crystal	symmetry	system	theory	remark	result	measured
spinel Er2CdS4	-	-	PBE	-	formation energy per atom -1.69 eV/atom	-
ZnCr2Se4 (zinc chromium selenide)	Fd-3m	-	rVV10	-	formation energy per atom -0.54 eV/atom	-
Tl2CeP2S7	P21/c	-	PBEsol	-	V/N 24.7 Å³ per atom	volume = 25.06 Å³/atom (175 K, diffraction)
hP12-WB2	P63/mmc	-	PBE+D3	-	V/N 9.0 Å³ per atom	volume = 8.91 Å³/atom (diffraction)
defect chalcopyrite mercury gallium sulfide	-	on the r2SCAN structure	HSE06 with spin-orbit coupling	-	theoretical minimum direct band gap 2.63 eV	smallest direct gap = 2.84 eV (thiogallate, 300 K, optical)
CaFe4Sb12 skutterudite	-	-	MS2	-	magnetic moment 0.12 Bohr magnetons per atom	-
tungsten tetrachloride oxide (WOCl4)	I4	-	PBE+U	-	a-axis length 9.720 angstrom; c lattice constant 3.973 angstrom	a = 8.463, c = 3.989 Å (tetragonal, X-ray powder diffraction)
NaYbS2 (sodium ytterbium sulfide)	R-3m	-	AM05	-	a-axis length 3.905 angstrom; c lattice constant 19.865 angstrom	a = 3.904 Å (tabulated as the in-plane octahedron edge)
alpha-beryllium dihydride	-	-	OFR2	-	elastic modulus C33 91.4 GPa; elastic modulus C44 32.2 GPa; elastic modulus C66 25.1 GPa	-
Eu3Sb4S9	Pnma	-	LDA	-	spin magnetic moment μS on the europium atom 6.66 μ_B	-
Ba3MgNb2O9	P-3m1	-	r²SCAN0	-	static k value 34.7	static permittivity = 32 (microwave measurement)
CaSnSiO5	C2/c	-	r²SCAN, corrected for spin-orbit coupling	-	formation energy per atom -2.75 eV/atom	-
monoclinic tungsten(IV) oxide	P21/c	-	BEEF-vdW	-	magnetic moment 0.00 Bohr magnetons per atom	-
rock-salt KBr	Fm-3m	-	r²SCAN+D3	-	a-axis length 6.547 angstrom	a = 6.599 Å (rock salt)
chalcopyrite zinc germanium diarsenide	-	-	r²SCANh	-	theoretical minimum direct band gap 1.13 eV	band gap = 1.15 eV
alpha-elemental magnesium	-	-	AM05	-	elastic modulus C33 69.7 GPa; elastic modulus C44 18.9 GPa; elastic modulus C66 17.4 GPa	C33 = 61.7 GPa (hcp, single crystal, 298 K), C44 = 16.4 GPa (single crystal, 298 K), C66 = 16.8 GPa ((C11-C12)/2 from experimental constants quoted from the AIP Handbook)
pyrite-type SiP2	Pa-3	-	HSE06+D3	-	theoretical bandgap energy 0.00 eV	SiP2 (Pnma): optical gap = 2.06 eV (5.5 K, A-exciton photoluminescence)
β-sodium ferrite	-	-	PBEsol	-	a-axis length 5.643 angstrom; unit cell dimension b 6.991 angstrom; c lattice constant 5.384 angstrom	a = 5.672, b = 7.136, c = 5.377 Å (diffraction, on the paper's own axes)
hexagonal Laves phase LaOs2	-	-	LAK	in its own antiferromagnetic order	magnetic moment 0.00 Bohr magnetons per atom	-
potassium triniobate (KNb3O8)	Cmcm	-	rev-vdW-DF2	-	a-axis length 3.809 angstrom; unit cell dimension b 21.303 angstrom; c lattice constant 8.966 angstrom	a = 3.799, b = 21.16, c = 8.903 Å (diffraction, on the paper's own axes)
calcite (calcium carbonate)	-	-	r²SCAN+D3	-	static k value 8.7	static permittivity = 8.2 (293 K)
PdSe	P42/mbc	-	r²SCAN0	-	theoretical bandgap energy 1.69 eV	PdSe (B34, P42/m): band gap = 0.2 eV (polycrystal, thermal gap, n-type)
HfAg intermetallic	P4/nmm	-	PBE0	-	formation energy per atom -0.11 eV/atom	-
LaTi2Al20 intermetallic	Fd-3m	-	r²SCAN+D3	-	a-axis length 14.567 angstrom	a = 14.771 Å (298 K, diffraction)
D022 niobium trialuminide	I4/mmm	-	r2SCAN	-	formation energy per atom -0.48 eV/atom	-
α-elemental tin	-	-	PBE+D3	-	elastic modulus C33 58.9 GPa; elastic modulus C44 27.6 GPa; elastic modulus C66 27.6 GPa	C44 = 36.2 GPa (semiconducting form)
triiron aluminide (Fe3Al)	Fm-3m	-	PBE	-	elastic modulus C33 203 GPa; elastic modulus C44 141 GPa; elastic modulus C66 141 GPa	C44 = 131.7 GPa
MnP-type NiSi	Pnma	-	rev-vdW-DF2	-	elastic modulus C33 233 GPa; elastic modulus C44 107 GPa; elastic modulus C66 128 GPa	-
potassium trihydrogen selenite (KH3Se2O6)	Pbcn	-	PBE	-	a-axis length 16.558 angstrom; unit cell dimension b 6.569 angstrom; c lattice constant 6.570 angstrom	-
mercury monochloride (HgCl)	I4/mmm	-	r²SCAN0	-	V/N 28.4 Å³ per atom	volume = 27.35 Å³/atom (diffraction)
half-Heusler TiNiSb	-	-	rVV10	-	theoretical bandgap energy 0.00 eV	-
rhombohedral tetraboron carbide	-	-	rVV10	-	elastic modulus C33 525 GPa; elastic modulus C44 150 GPa; elastic modulus C66 198 GPa	-